Formula  Space group  System  Theory  Calculated minimum direct band gap [eV]  lab value
Sr2V2O7  C2/m  (110) surface, 5.9 Å film  HSE06  5.006  bulk Sr2V2O7 (P-1): band gap 2.97 eV (powder, UV-visible absorption edge)
IrSbS  Pca2_1  (100) surface, 12.1 Å film  GW (G₀W₀@r2SCAN)  0.951  -
ordered Mg0.4Zn0.6S0.2Se0.8  Cm  -  HSE06  2.865  -
scheelite-type KTcO4  -  (001) surface, 9.4 Å film  HSE06  4.836  -
Mg2SeTe  P4/mmm  (110) surface, 11.4 Å film  HSE06  1.933  -
Cs2AgAuTe2  P-6m2  (11-20) surface, 7.1 Å film  HSE06  2.377  -
RbSb  P2_1/c  (010) surface, 10.7 Å film  HSE06  0.263  bulk RbSb (P212121): band gap 0.88 eV
GeTe  P3m1  two-dimensional structure, 1 layer  r2SCAN  2.441  -
Cu2O  Pn-3m  (311) surface, 3.8 Å film  vdW-DF2  0.485  bulk Cu2O (cuprite, Pn-3m): band gap 2.2 eV
CdF2  P42/mnm  (110) surface, 7.2 Å film  HSEsol+SOC  4.663  bulk CdF2 (Fm-3m): smallest direct gap 8.7 eV
Ba2V2O7  C2/m  (110) surface, 18.5 Å film  PBEsol  3.329  bulk Ba2V2O7 (P-1): band gap 3.09 eV (powder, UV-visible absorption edge)
Sn4TeS7  P3m1  sheet, 2 layers  r2SCAN+D3(BJ)  0.862  -
Pb4SnSSe4  I4/m  (100) surface, 4.8 Å film  PBEsol  0.301  -
KGeTe3  P-1  (001) surface, 13.0 Å film  HSE06  0.996  -
CdHfF6  -  (001) slab, about 8 Å thick, with H for the outermost F  PBEsol  2.509  -
ordered Cs0.5Rb0.5ZnP  P-3m1  (11-20) surface, 10.2 Å film  HISS  2.067  -
Mg5CdS6  C2/m  (010) surface, 16.6 Å film  WC  1.392  -
InAl3Sb4  Cm  (010) surface, 8.9 Å film  HSE12  1.958  -
RbMgBi  P4/nmm  (100) surface, 12.4 Å film  PBEsol  0.389  -
NaYTl2Cl6  R-3  (11-20) surface, 15.0 Å film  r2SCAN  4.089  -
CaGaI3  C2/m  (110) surface, 19.4 Å film  r2SCAN  3.383  -
SrTeO4  P2/c  -  HSE06  3.900  -
ReSTe  P-1  -  HSE06+D3  1.461  -
LiBaGaP2  C2/m  (110) surface, 7.6 Å film  r2SCAN  1.322  -